Benchmark for BaSn2S3 (P21/m)

### Volume
| source | value | notes |
|---|---|---|
| measured | 26.70 Å³/atom | diffraction |
| r2SCAN+rVV10 | 26.92 Å³/atom | calculated |